Computed values

At the revTPSS level, AlCu in P-1, no. 2 (remark: doubtful: it includes the strain energy of another functional's geometry) shows a heat of formation of -0.20 eV per atom. Measurements on AlCu (η2, C2/m) find a formation enthalpy of -39.9 kJ/mol.
At the PBE level, Al2Cu3Rh3 in R-3m, no. 166 shows a heat of formation of -0.27 eV per atom.
At the r2SCAN level, full-Heusler Co2FeSi shows a heat of formation of -0.44 eV per atom. As measured, it has a formation enthalpy of -0.398 eV/atom (powder, 298 K, high-temperature direct synthesis calorimetry).
According to PBE, AgAlCu in I4mm, no. 107 has a heat of formation of -0.10 eV per atom.